First-principles data

Formula & Space group & System & Functional & Remark & Result & expt. \\
\hline
Zr$_{3}$O & P6$_{3}$22 & +0.5% biaxial strain in the (0001) plane & PBEsol & - & cell volume per atom 17.5 A^3/atom & unstrained Zr3O (R-3c): volume 17.83 Å³/atom (diffraction) \\
L12 TiPt$_{3}$ & Pm$\bar{3}$m & - & WC & doubtful & average DOS within approximately ±0.2 eV of the Fermi level 0.471 states/eV per atom; average Fermi velocity 2.372 10⁵ m/s & - \\
PtTl$_{2}$F$_{6}$ & P$\bar{3}$m1 & -3% uniaxial strain along [1-100] & r²SCAN & - & median of the energy distribution of optical transitions 7.175 eV; strain energy 1.836 meV/atom; tension-positive uniaxial stress -1.022 GPa & - \\
Sc$_{2}$GeTe & P$\bar{3}$m1 & - & BEEF-vdW & - & average DOS within approximately ±0.4 eV of the Fermi level 0.679 states/eV per atom & - \\